Calculated properties

Hf4Mo3C3N4 in I4mm | DFT-PBE | E_f -0.78 eV atom⁻¹
TiWO5 in Amm2, +4.5% uniaxial strain along [001] | DFT-PBE | length of lattice vector a 3.770 Å | b-axis lattice constant 3.745 Å | c-axis length 13.42 Å | mass per unit volume 5.463 g/cm3 | mean nearest-neighbour (NN) spacing 1.882 Å | minimum first-shell distance around O 1.797 Å
Ruddlesden–Popper Nb2SrLi2O7 in I4/mmm, #139, +1% biaxial strain in the (001) plane | DFT-PBE | mean atomic volume 12.3 Å3/atom; vs observed: unstrained Nb2SrLi2O7 (I4/mmm): volume = 11.76 Å³/atom (diffraction)
tetragonal PdCo2Fe in P4mm, #99, +3.6% biaxial strain in the (110) plane, other dimensions held | DFT-PBEsol | magnetic moment per atom 1.67 Bohr magnetons per atom
SnS2, isolated sheet | DFT-PBE | VBM depth below vacuum 6.81 eV
rhombohedral SbNi2AlO6 in R3, #146, -1% biaxial strain in the (0001) plane | DFT-PBE (remark: doubtful) | mh* (harmonic average over directions) 4.284 m₀
monoclinic Al4Ga2As3Sb3 in Cm, #8 | DFT-PBEsol | minimum first-shell distance around Sb 2.606 Å | maximum first-shell bond length around antimony 2.666 Å
orthorhombic MoTi3N4 in Cmmm, #65 | SCAN | computed energy gap 0.00 eV
trigonal Nb4CN3 in P-3m1, #164 | DFT-PBEsol | mean atomic volume 10.5 Å3/atom
trigonal Al5GaP3As3 in P3m1, #156 | DFT-PBEsol | mh* (harmonic average over directions) 0.278 m₀ | arithmetic mean of the Voigt and Reuss shear moduli 41.74 GPa | modulus of elasticity (Hill average) 106.4 GPa | elastic stiffness coefficient c11 140.7 GPa | elastic stiffness coefficient c12 54.68 GPa
chalcopyrite BeSiAs2 | DFT-PBE (remark: doubtful) | average electronic part of the relative permittivity 10.91 | n_avg (long-wavelength limit, mean over directions) 3.303
trigonal AlGaN2 in P3m1, #156 | DFT (LDA) | length of lattice vector a 3.119 Å | c-axis length 5.053 Å | mass per unit volume 4.864 g/cm3 | mean nearest-neighbour (NN) spacing 1.893 Å
monoclinic W2GaCuO8 in P2, #3 | DFT-PBEsol (remark: doubtful) | mh* (harmonic average over directions) 3.195 m₀
alpha-GaN | HSE06+D3(BJ)-ATM | computed minimum direct band gap 2.923 eV; vs observed: band gap = 3.4 eV (2H)
monoclinic Pb8S3Se5 in Pm, #6, -1.6% biaxial strain in the (001) plane | rev-vdW-DF2 | mean atomic volume 27.5 Å3/atom
cubic CaF2 | DFT-PBEsol | computed energy gap 6.92 eV; vs observed: band gap = 12.0 eV
tetragonal Ta2SrCaO6 in P4/mmm, #123 | MACE-MPA-0 (machine-learned potential) | bulk modulus K 188 GPa
PaBr4 in I41/amd | r²SCANh+D4 | computed energy gap 1.94 eV
tetragonal AlInSb2 in P-4m2, #115 | r²SCAN+rVV10 | E_f -0.20 eV atom⁻¹
tetragonal Nb2YbO6 in P4/mmm, #123 | MACE-MPA-0 (machine-learned potential) | mean atomic volume 13.7 Å3/atom
cubic ScYN2 in Fd-3m, #227 | BLYP (remark: doubtful: it includes the strain energy of another functional's geometry) | E_f -1.79 eV atom⁻¹
SnGe2Si3N8 in C2, -2.4% biaxial strain in the (001) plane | DFT (r2SCAN) | elastic strain energy 19.44 meV atom⁻¹ | mean in-plane stress σ∥ (positive = tensile) -11.71 GPa
BaCd2S3 in Cmmm | DFT-PBEsol (remark: doubtful) | density of states within about 0.2 eV of the Fermi energy 0.109 states/eV per atom
orthorhombic Pd5Pt5Ba2 in Cmmm, #65 | DFT-PBEsol | length of lattice vector a 5.423 Å | b-axis lattice constant 9.455 Å | c-axis length 8.749 Å | mass per unit volume 13.19 g/cm3 | mean nearest-neighbour (NN) spacing 2.766 Å | minimum first-shell distance around Pd 2.687 Å